Calculated properties

* BeO3Sr2(001) (space group C2/c, no. 15): r²SCAN+rVV10 (remark: may be polar) surface energy 1.69 J/m²
* C49 hafnium digermanide(021): r²SCAN adsorption energy of whole H2 in r2SCAN -0.09 eV
* Rb2SiS3 (space group C2/m): r²SCAN volume 30.0 Å³ per atom [experiment: volume 29.48 Å³/atom (296 K, diffraction)]
* La2ZrSe5 (space group Pnma): r²SCAN density 6.28 g/cm³, energy above competing phases -22 meV/atom, cohesive energy 5.35 eV/atom
* CaGe6Rh4 (space group I-42m, no. 121): r²SCAN formation energy -0.57 eV per atom
* Ba2Ti11O24 (space group P1): HSE calculated band gap 4.40 eV
* ordered Mg1.5Hg0.5Au(103) (space group P4/mmm, no. 123): r²SCAN work function 4.03 eV
* CrB-type GaLa: r²SCAN volume 28.0 Å³ per atom
* ScFe2SiC (space group Cmcm), (112) surface, slab: large: r²SCAN adsorption energy of H by r2SCAN -0.84 eV
* Dy4S4Te3 (space group C2/m, no. 12): r²SCAN formation energy -1.99 eV per atom
* Ba7GaTa16O48 (space group Cm): B3LYP formation energy -3.22 eV per atom
* Cu3GaS4 (space group I-42m, no. 121): HSE largest atomic moment 0.24 μB, magnetisation 0.12 T
* As2O6Pb (space group P-31m, no. 162): r²SCAN+rVV10 density-of-states mass of the electrons 0.38 mₑ, density-of-states mass of the holes 1.09 mₑ, electrons' least distance to the next band, among the states near their edge 2.05 eV, electron mass in the lightest direction 0.37 mₑ, electron mass in the heaviest direction 0.42 mₑ, distance from the electrons' edge to the other spin's 0.00 eV
* SnTi35 (space group P-6m2, no. 187): r²SCAN bulk modulus 118 GPa
* BiCa5Pd2 (space group I4/mcm, no. 140): r²SCAN shear modulus 18 GPa, Young's modulus 46 GPa
* Ag2BeSiSe4 (space group I-4): DD-r²SCANH with spin-orbit coupling excess of the least direct gap over the band gap by DD-r2SCANH 0.01 eV
* Mo2O6V (space group P42/mnm, no. 136): HSE calculated least direct gap 0.44 eV
* Y2I3 (space group C2/m), (001) surface: band alignment in G0W0 (on r²SCAN's bands) ionisation energy by G0W0 5.11 eV, electron affinity by G0W0 at the most stable face 4.04 eV
* Pt3RhSi8 (space group Pm-3m, no. 221): r²SCAN formation energy -0.47 eV per atom
* Co3Sn2S2 (space group R-3m), transition: Curie: r²SCAN linear response mean-field Curie temperature by linear response 126 K, Curie-Weiss temperature by linear response 126 K, magnon bandwidth by linear response 299 meV
* ZrGeO4 (space group I41/a): r²SCAN+rVV10 depth of the self-trapped electron's level 1.07 eV, electron self-trapping energy 0.30 eV
* perovskite-type BRh3Tm(110): r²SCAN surface energy 2.29 J/m²
* Tl2Ti4O9 (space group C2/m): HSE calculated band gap 3.96 eV
* B3CoW3 (space group Cmcm, no. 63): r²SCAN shear modulus 223 GPa, Young's modulus 554 GPa